DFT results

Y2VMnC3 (space group Cm) / DFT-r2SCAN / formation enthalpy: -0.4 eV per atom
Lu2NiGeF2 (space group P3m1) / DFT-HSE06 / theoretical VBM–CBM gap: 0.0 eV
NaMg2Cr2F14 (space group C2/m) / r2SCAN+U (remark: the magnetic order is undecided) / net spin moment: 0.2 μB/atom
TiFePd6 (space group P63/mmc) / DFT-r2SCAN / theoretical VBM–CBM gap: 0.0 eV
AlSiCN (space group P3m1) / DFT-r2SCAN / volume: 11 Å³/atom
CoScVS4 (space group P4122) / r2SCAN+rVV10 / volume: 19 Å³/atom
HfZrCr4 (space group F-43m) / DFT-PBEsol / net spin moment: 0.0 μB/atom
NiMnPtO5 (space group Cc) / r2SCAN+U (remark: the magnetic order is undecided) / net spin moment: 0.0 μB/atom
FeReF7 (space group Fmmm) / r2SCAN+U+rVV10 / formation enthalpy: -2.4 eV per atom
Cr2RuS5 (space group P-1) / r2SCAN+rVV10 / volume: 16 Å³/atom
YFe2Al2C (space group P4/mmm), double counting: fixed, bands: r2scan, kelvin: 600 / r2SCAN+DMFT at 600 K with a fixed double counting / share of the density of states projected onto magnetic ions at the poorer gap edge in dynamical mean-field theory (0 if there is no gap or a wide band sets it): 0.00 %
VSCl (space group P21/m), transition: either / HSE06 fit to orders, Monte Carlo / magnetic ordering temperature T_ord (total-energy mapping, HSE06): 108 K
CuCrTiO4 (space group P31m) / r2SCAN+U (remark: the magnetic order is undecided) / maximum on-site magnetic moment: 2.42 μ_B / magnetic polarization J: 0.05 T / energy by which FM order is favored over the best competing order: -23 meV per magnetic atom
NiTiTe2 (space group P3m1) / r2SCAN+rVV10 / formation enthalpy: -0.7 eV per atom
Sr2Th4H13 (space group Pmm2) / the RPA on the volume (on r2SCAN's orbitals) / RPA atomic volume: 13.09 Å³/atom
BaRu2O7 (space group Ama2) / DFT-HSE06 / theoretical lowest direct bandgap: 0.52 eV
Li12AgTi5Si6O29 (space group P4mm) / DFT-r2SCAN / formation enthalpy: -2.8 eV per atom
TiNb3VTe2Se6 (space group P63/mmc) / DFT-PBEsol / formation enthalpy: -0.9 eV per atom
W3CrPt8 (space group Cmmm) / DFT-r2SCAN / B0: 286 GPa
B2S3 (space group I213) / DFT-HSE06 / theoretical VBM–CBM gap: 3.6 eV [observed: B2S3 (phase not stated): band gap 3.7 eV]
NiOsO4 (space group I41md) / r2SCAN+U / volume: 10 Å³/atom
CaMnGe (space group Pnma) / DFT-r2SCAN / net spin moment: 0.0 μB/atom
LiNbO3-type MgTiO3 (space group R3c) / DFT-r2SCAN / volume: 10 Å³/atom [observed: MgTiO3 (R-3): volume 10.25 Å³/atom (diffraction)]
ZrNbMn3Ga (space group P-3m1), double counting: fixed, bands: r2scan, kelvin: 600 / r2SCAN+DMFT at 600 K with a fixed double counting / share of the density of states projected onto magnetic ions at the poorer gap edge in dynamical mean-field theory (0 if there is no gap or a wide band sets it): 0.00 %
MnO (space group P63/mmc) / r2SCAN+U / volume: 11 Å³/atom [observed: MnO (Fm-3m): volume 10.96 Å³/atom (diffraction)]
Al5Sb4P (space group I-4) / r2SCAN+rVV10 / volume: 27 Å³/atom
Co4Pd6Pt4Be (space group I4/mmm) / DFT-PBEsol / formation energy with respect to competing phases: 35 meV/atom / DOS at the Fermi level: 0.97 per eV per atom
KSnSb (space group P63mc) / DFT-r2SCAN / net spin moment: 0.0 μB/atom
Mn2Te3 (space group P-31c) / r2SCAN with spin-orbit coupling, self-consistent / MAE per unit volume K in r2SCAN with self-consistent spin-orbit coupling: 3.29 MJ/m³ / E_MCA per magnetic atom (self-consistent r2SCAN+SOC): 1.371 meV
Zn2AuSbO6 (space group P21/c) / r2SCAN+rVV10 / formation enthalpy: -1.3 eV per atom
Bi2Zn2Mn3In4Te8 (space group Pmm2) / r2SCAN+rVV10 / calculated density: 5.78 g/cm3 / formation energy with respect to competing phases: 64 meV/atom / cohesive energy per atom: 2.98 eV per atom
MnGeSiO6 (space group Pmn21) / r2SCAN+U / net spin moment: 0.0 μB/atom